Simulation summary

We ran DFT-LDA on O6Pb3Sn (R-3) (at a pressure of 6 GPa) and found that its cell volume per atom is 13 Å³ per atom.
We ran DFT-LDA on HfPtGa (P-6m2) and found that its cell volume per atom is 16 Å³ per atom.
When AlBNP (Pmm2) (-3% (010) biaxial strain) is calculated with r2SCAN meta-GGA, the cell volume per atom is 11 Å³ per atom.
When Ir5Tl (Cmmm) is calculated with DFT (PBEsol), the cell volume per atom is 15 Å³ per atom.
We ran HSE06 hybrid DFT on GeLa2MgO6 (R-3) (at a pressure of 20 GPa) and found that its cell volume per atom is 11 Å³ per atom.
When AgAu4HgSc2Si4 (Imm2) is calculated with DFT (PBEsol), the cell volume per atom is 17 Å³ per atom.
We ran DFT (PBEsol) on MgPb4Se4Te (I4/m) and found that its cell volume per atom is 28 Å³ per atom.
We ran optB88-vdW on L12 Pd3Sn (Pm-3m) and found that its cell volume per atom is 16 Å³ per atom. In experiments on it, the volume is 15.61 Å³/atom (diffraction).